With r²SCAN, we obtain for B1 yttrium nitride a calculated lowest direct band-gap energy E_dir of 0.999 eV. When it is measured, the smallest direct gap is 1.45 eV (powder, optical absorption edge). With r²SCAN, we obtain for tetragonal ScTaO₄ (scandium tantalate) in I-4m2, no. 119 a calculated lowest direct band-gap energy E_dir of 3.500 eV. With WC, we obtain for tetragonal Mg₂HgSeTe₂ in I-4m2, no. 119 a calculated lowest direct band-gap energy E_dir of 0.783 eV. Calculations on wurtzite aluminum phosphide in P6₃mc, no. 186 with revPBE+D3(BJ) yield a calculated lowest direct band-gap energy E_dir of 2.567 eV. In the lab, AlP (cubic, F-43m) shows a smallest direct gap of 3.6 eV (4.2 K, at Γ point). With HSE, we obtain for tetragonal Ca₂ScNbO₆ in P4/mmm, no. 123 a calculated lowest direct band-gap energy E_dir of 2.751 eV. Calculations on rhombohedral InAlO₃ in R32, no. 155 (uniaxially strained by +0.75% along [1-100]) with HSE06@PBE yield a calculated lowest direct band-gap energy E_dir of 4.459 eV. With HSE06@PBE, we obtain for α-quartz silica in P3₂21, no. 154 ((0001) plane strained biaxially by +1%) a calculated lowest direct band-gap energy E_dir of 7.944 eV. When unstrained SiO2 (P42/mnm) is measured, the optical gap is 8.75 eV (single crystal, 290 K, optical absorption threshold). Calculations on monoclinic ordered Cd₀.₂₅Hg₀.₂₅Zn₀.₅S in Cm, no. 8 with GGA-PBEsol yield a calculated lowest direct band-gap energy E_dir of 0.726 eV. Calculations on tetragonal SrPbHfTiO₆ in I-4, no. 82 ((100) plane strained biaxially by -1%) with GGA-PBEsol yield a calculated lowest direct band-gap energy E_dir of 2.673 eV. With DFT-LDA, we obtain for trigonal GeSi₂ in P-3m1, no. 164 ((0001) plane strained biaxially by +2%) a calculated lowest direct band-gap energy E_dir of 0.864 eV. With HSE06@PBE, we obtain for orthorhombic ordered SnS₁.₅Se₀.₅ in Imm2, no. 44 (uniaxially strained by -1.2% along [100]) a calculated lowest direct band-gap energy E_dir of 1.344 eV. Calculations on monoclinic SnGeSiN₄ in Pm, no. 6 (uniaxial strain ∥ [100]: +1%, transverse dimensions constant) with PBE+D3(BJ) yield a calculated lowest direct band-gap energy E_dir of 1.769 eV.